Calculated properties

Task: estimate the PBEsol result for a two-dimensional crystal of SSeW (remark: doubtful).
Answer: E_vac − EF 4.30 eV

Q: What does PBE give for AlGaN3Y in Cc?
A: The volume is 13.1 A^3/atom.

Q: What does PBE give for Co2Fe3Ni in Cmmm (+3% biaxial strain in the (001) plane)?
A: The magnetic moment is 2.07 μB per atom.

Task: estimate the PBEsol result for CsH2LiO2 in Pm.
Answer: directionally averaged hole effective mass (harmonic mean) 1.447 m₀

Task: estimate the PBE result for a two-dimensional crystal of In4S2SeTe (-1% uniaxial strain in its plane, at right angles to a shortest lattice vector) (remark: doubtful).
Answer: electron affinity 4.54 eV

Task: estimate the PBEsol result for 4H-CSi (+1% biaxial strain in the (10-10) plane).
Answer: calculated band-gap energy 1.96 eV
Experimentally, unstrained CSi (4H, P63mc) has a band gap of 3.25 eV (298 K).

Q: What does PBE give for delta-H2Ti?
A: The volume is 7.2 A^3/atom.
Experiment gives it a volume of 7.42 Å³/atom (diffraction).

Q: What does rev-vdW-DF2 give for BN in P-6m2 (+1% biaxial strain in the (0001) plane)?
A: The unit-cell parameter a is 2.536 Å, the c-axis length is 6.480 Å, the crystal density is 2.284 g cm⁻³, the average nearest-neighbor distance ⟨dNN⟩ is 1.464 Å, the shortest bond length from N to its first coordination sphere is 1.464 Å and the longest N–X distance (X = first-shell neighbor) is 1.464 Å.
When unstrained BN (cubic, F-43m) is measured, the density is 3.47 g/cm³ (298 K). When unstrained BN (α, hexagonal, P-6m2) is measured, a = 2.504, c = 6.661 Å.

Task: estimate the PET-OMat-S (machine-learned potential) result for ReTa in Cmmm (+1% uniaxial strain along [010]) (remark: without LO-TO splitting).
Answer: highest phonon wavenumber at q = 0 (without LO–TO splitting) 194 cm-1

Task: estimate the PBE0@PBE result for ordered Sn0.75Ge0.25O2 in C2/m.
Answer: calculated minimum direct band gap 3.404 eV

Task: estimate the r²SCAN result for ordered Sn0.1Ge0.9 in Imm2.
Answer: volume 24.0 A^3/atom

Q: What does PBE+D3(BJ) give for zinc-blende GaP in F-43m (remark: without LO-TO splitting)?
A: The highest phonon wavenumber at q = 0 (without LO–TO splitting) is 357 cm-1.
When it is measured, the highest zone-centre phonon is 366 cm⁻¹ (300 K, infrared reflectivity).

Task: estimate the GFN1-xTB (tight binding) result for As3Ga4N in P-43m.
Answer: volume 20.9 A^3/atom

Q: What does PET-MAD-S 1.6 (machine-learned potential) give for AuCu3Sn4 in P-3m1 (+1.2% shear strain between [11-20] and [1-100])?
A: The ΔE vs. the undeformed cell is 0.161 meV atom⁻¹ and the shearing stress (τ) is 0.212 GPa.

Task: estimate the r²SCAN result for C2SiZr in P3m1 (+2% biaxial strain in the (0001) plane).
Answer: volume 13.7 A^3/atom

Task: estimate the rVV10 result for AlCu2Ni in F-43m (at 1.5 GPa).
Answer: lowest zone-center optical phonon frequency (negative if imaginary) 172.4 cm-1

Q: What does PBE+D3(BJ) give for PtSSe3V in P3m1 (-3% biaxial strain in the (0001) plane)?
A: The density of electronic states g(E) within roughly 0.2 eV on either side of the Fermi level is 0.422 states/eV per atom, the spin polarization near EF is 64.66 %, the largest local magnetic moment (spin contribution) is 1.269 μ_B, the ΔE vs. the undeformed cell is 15.79 meV atom⁻¹ and the average in-plane normal stress (+ tensile, − compressive) is -4.255 GPa.

Task: estimate the PBE result for Cu3Ni3Sn2 in Amm2 (-1.5% biaxial strain in the (001) plane).
Answer: longest Sn–X distance (X = first-shell neighbor) 2.770 Å and strain perpendicular to the (001) plane 1.726 %

Q: What does PET-MAD-S 1.6 (machine-learned potential) give for GeNbSiV in Pmmm?
A: The shear modulus (VRH average) is 57.29 GPa, the polycrystalline Young's modulus (Hill) is 152.6 GPa, the Poisson's ratio (Hill) is 0.331, the longitudinal sound velocity vl (polycrystalline) is 5.820 km/s, the speed of sound (shear waves, polycrystal) is 2.923 km/s and the Debye temperature derived from elastic moduli is 394.5 K.

Task: estimate the LDA result for Co2Li in P63/mmc (no spin) (remark: doubtful: it includes the strain energy of another functional's geometry).
Answer: total energy with respect to the ferromagnetically initialised solution 80.54 meV per Co atom

Q: What does LDA give for C2MgNb in P4/mmm?
A: The calculated band-gap energy is 0.00 eV.

Task: estimate the r²SCAN result for Au2La in P6/mmm.
Answer: volume 24.4 A^3/atom

Task: estimate the PBE result for O4TaY in P-4m2 (at 4 GPa).
Answer: relative volume change -2.300 %

Q: What does r²SCAN give for a two-dimensional crystal of GeTe?
A: The ionization potential is 4.31 eV.